Calculations on SnGeO4 in Cmmm with LDA yield a volume of 10.4 Å3/atom. Calculations on monoclinic KO3Cl in P21/m with PBEsol yield a volume of 17.2 Å3/atom. In the lab, KO3Cl (P21/m) shows a volume of 17.05 Å³/atom (diffraction). Calculations on Ba3Sr2CdO6 in Pmmm with SevenNet-l3i5 (machine-learned potential) yield a volume of 19.5 Å3/atom. Calculations on tin dioxide in P3_221, no. 154 with CHGNet 0.3.0+D3(BJ) (machine-learned potential) yield a volume of 13.5 Å3/atom. Experiment gives SnO2 (P42/mnm) a volume of 11.92 Å³/atom (diffraction). Calculations on NaMgVO4 in Cmcm with PBE yield a volume of 12.3 Å3/atom. With LDA, we obtain for cupric oxide in P4_2/mmc, no. 131 a volume of 10.5 Å3/atom. In experiments on CuO (C2/c), the volume is 10.11 Å³/atom (diffraction). Calculations on ilmenite-type ZnSnO3 in R-3 with r2SCAN yield a volume of 11.4 Å3/atom. Calculations on Sr4TeS3 in Pm-3m, no. 221 with PBEsol yield a volume of 29.2 Å3/atom. With GFN1-xTB (tight binding), we obtain for SnSi3GeC5 in C222_1, no. 20 a volume of 11.8 Å3/atom. With PBEsol, we obtain for Co2Cu in P-3m1 a volume of 10.7 Å3/atom. With PBEsol, we obtain for Mg6SeSTe4 in Cm, no. 8 a volume of 23.4 Å3/atom. Calculations on SiGe2N4 in P2_1/m, no. 11 with PBEsol yield a volume of 11.7 Å3/atom. With PET-MAD-S 1.6 (machine-learned potential), we obtain for Pb3Ge3Si4 in Cm, no. 8 a volume of 27.0 Å3/atom. With PBE+D3(BJ), we obtain for Sn2ZrS3Se3 in P3m1, no. 156 a volume of 23.4 Å3/atom. Calculations on Pb2GeSiO8 in C2/m, no. 12 with LDA yield a volume of 10.9 Å3/atom. Calculations on SnSb2S2Te2 in R-3m, no. 166 with r2SCAN yield a volume of 27.2 Å3/atom. Calculations on Ba2ZnPBi in Ima2, no. 46 with PET-OMat-S (machine-learned potential) yield a volume of 34.1 Å3/atom. With PBE, we obtain for alpha-manganese sulfate a volume of 12.6 Å3/atom. Measurements on it find a volume of 12.09 Å³/atom (diffraction). With PBEsol, we obtain for ZrTi3Ge4Si4 in C222 a volume of 15.2 Å3/atom. With optB88-vdW, we obtain for Ge5C3 in P-43m, no. 215 a volume of 15.2 Å3/atom. With SevenNet-0 (machine-learned potential), we obtain for Sc2CaCO2 in I4/mmm, no. 139 a volume of 15.3 Å3/atom. Calculations on Pt3Se4S2 in R3, no. 146 with LDA yield a volume of 18.4 Å3/atom. Calculations on Ge4SSe3 in Pm, no. 6 with rVV10 yield a volume of 24.4 Å3/atom. Calculations on lead aluminum hafnium oxide (PbAl2HfO6) in P-3m1, no. 164 with PBE yield a volume of 12.5 Å3/atom.